First-principles data

Calculations on Ti2SnO6 (P-31m) with DFT-r2SCAN yield a calculated electronic band gap of 2.40 eV. With DD-r2SCANH with spin-orbit coupling, we obtain for triclinic TiNbSbO₆ (P-1) a calculated electronic band gap of 3.80 eV. As measured, CdTe (P63mc) has a band gap of 1.47 eV (film, UV-Vis absorption). With DFT-HSE06, we obtain for wurtzite cadmium telluride (P6₃mc) a calculated electronic band gap of 1.61 eV. With DFT-r2SCAN, we obtain for tetragonal Ti₃AlC (P4/mbm) (without spin polarization) a calculated electronic band gap of 0.00 eV. With DFT-HSE06, we obtain for tetragonal Zn₂PBr (I-42d) a calculated electronic band gap of 2.74 eV. Experiment gives WSe2 (phase not stated) a band gap of 1.2 eV (indirect, bulk, p-type). With HSE06+D3, we obtain for rhombohedral tungsten diselenide (R3m) a calculated electronic band gap of 1.27 eV. With DFT-HSE06, we obtain for orthorhombic silicon diarsenide (Pnma) a calculated electronic band gap of 1.78 eV. With DFT-r2SCAN, we obtain for trigonal indium tellurate (P321) a calculated electronic band gap of 2.05 eV.